DFT results

DFT-PBEsol run on Ba3SrTaNbO9 [P3m1, No. 156], biaxially strained by +3% in the (0001) plane finished: V/N = 15.7 Å^3/atom
DFT-HSE06 run on PbBeZn2Te4 [P3m1] finished: theoretical energy gap = 1.04 eV
revTPSS run on orthorhombic lead(II) oxide, biaxially strained by +2.4% in the (100) plane (remark: doubtful) finished: hole eff. mass (directional harmonic avg.) = 2.077 m_e
DFT-PBEsol run on indium oxide (In2O3) [C2/m, No. 12], in the Sc2O3 lattice finished: theoretical energy gap = 1.23 eV; vs observed: unstrained In2O3 (bixbyite, Ia-3): band gap = 2.7 eV (indirect, from optical absorption, approximate)
DFT-r2SCAN run on Cr4RuIr4 [Imm2] finished: mass density = 15.30 g/cm³, average nearest-neighbor distance ⟨dNN⟩ = 2.582 Å, cell parameter a = 3.698 Å, unit-cell parameter b = 7.946 Å, c-axis length = 7.963 Å, mean Ru-site bond distance (CN = 12) = 2.654 Å
DFT-PBEsol run on CaSnSeO6 [P312, No. 149] finished: bulk modulus B0 = 108 GPa
DFT-r2SCAN run on Al2B6N5P3 [P3m1, No. 156], ε_[1-100] = -1%, uniaxial finished: V/N = 9.2 Å^3/atom
SevenNet-l3i5+D3(BJ) (machine-learned potential) run on Sr3Bi2Se4Te2 [R-3m, No. 166] finished: bulk modulus B0 = 42 GPa
vdW-DF2 run on Ta4NbV3Fe4 [P2/m] finished: ΔEf = -0.07 eV atom⁻¹
DFT-r2SCAN run on Fe2Co2In [R-3m] finished: magnetic moment = 1.81 μB/atom
EAM (force field) run on WFe2Pt [I-4m2] finished: V/N = 13.3 Å^3/atom
TPSS run on FeCo2PtN [P4/mmm, No. 123], biaxially strained by +2% in the (001) plane finished: magnetic moment = 1.27 μB/atom
DFT-PBEsol run on Ba2Ag4InGe3 [P-4m2] (remark: without LO-TO splitting) finished: top zone-centre optical mode = 175 cm⁻¹
DFT-HSE06 run on AlB2-type tantalum diboride, strained +3.6% in shear between [0001] and [11-20] finished: density of states within about 0.2 eV of the Fermi energy = 0.269 states/eV per atom, Fermi velocity averaged over the Fermi surface = 10.52 10⁵ m/s
DFT-r2SCAN run on MnIr3 [Cmcm, No. 63] finished: V/N = 13.9 Å^3/atom
PET-OMAD-S (machine-learned potential) run on AgCuHgGeTe4 [I-4, No. 82] (remark: without LO-TO splitting) finished: top zone-centre optical mode = 212 cm⁻¹
CHGNet 0.3.0 (machine-learned potential) run on TaAlSi [P21/m], -0.75% biaxial strain in the (010) plane finished: ΔE vs. the undeformed cell = 0.450 meV per atom, mean in-plane stress σ∥ (positive = tensile) = -0.601 GPa
DFT-PBEsol run on Ba2Li2HfS5 [C2/m, No. 12] finished: G_VRH = 26.82 GPa, E_Hill = 67.38 GPa, νH = 0.256, longitudinal wave velocity of the polycrystalline aggregate = 4.200 km s⁻¹, transverse wave speed cT in a polycrystalline solid = 2.405 km s⁻¹
r²SCAN+D3(BJ) run on C5H6IN3O2 [P212121, No. 19], at 1 GPa (remark: doubtful) finished: hole eff. mass (directional harmonic avg.) = 6.251 m_e
BEEF-vdW run on ScRhCoSi2 [C2] (remark: doubtful: it includes the strain energy of another functional's geometry) finished: ΔEf = -0.84 eV atom⁻¹
HSE06@PBE run on In3GaP4 [Amm2], +2.25% biaxial strain in the (001) plane finished: theoretical energy gap = 1.05 eV; vs observed: In0.75Ga0.25P (P63mc): band gap = 1.6 eV (nanostructure, 10 K, photoluminescence assigned to band-to-band emission)
DFT-r2SCAN run on AgAlSiTe2Se2 [P1, No. 1] finished: relative energy taking the C2 atomic ordering with 100% unlike-species pairs as zero = 10.53 meV per atom
DFT-PBEsol run on MgIrNiGa [F-43m] finished: c44 = 98.96 GPa, νH = 0.380
PBEsol0 run on CdZnSeTe [R3m, No. 160], in the MgZnSeTe lattice finished: theoretical minimum vertical band gap = 1.452 eV
SevenNet-0 (machine-learned potential) run on LaRuZn [P-62m, No. 189] finished: V/N = 20.7 Å^3/atom
HSE06+D3(BJ) run on C8H6Se2 [P21/c, No. 14] finished: V/N = 12.0 Å^3/atom
DFT-HSE06 run on SrGaTaO5 [C2/c], +0.75% uniaxial strain along [010] finished: V/N = 13.8 Å^3/atom
r²SCAN+D3(BJ) run on Hf2NbTe6 [C2/m, No. 12] finished: mass density = 7.505 g/cm³, average nearest-neighbor distance ⟨dNN⟩ = 2.839 Å, cell parameter a = 17.82 Å, unit-cell parameter b = 3.849 Å, c-axis length = 8.288 Å, ∠(a, c) of the conventional cell = 108.9 deg
DFT-HSE06 run on Ir2NiCu2Al5 [Cm, No. 8], biaxially strained by +3% in the (010) plane finished: theoretical energy gap = 0.00 eV
DFT-PBEsol run on LaNi2Al2 [P4/nmm, No. 129] finished: density of states within about 0.2 eV of the Fermi energy = 0.751 states/eV per atom
M06-SX run on Rb3TaSeTe3 [Cmc21, No. 36], Cm ordering, 40% unlike pairs finished: theoretical energy gap = 2.47 eV
r²SCAN+rVV10 run on HfTaSe4 [C2/m] finished: cell parameter a = 13.96 Å, unit-cell parameter b = 3.604 Å, c-axis length = 6.274 Å, mass density = 7.935 g/cm³, average nearest-neighbor distance ⟨dNN⟩ = 2.613 Å, ∠(a, c) of the conventional cell = 116.5 deg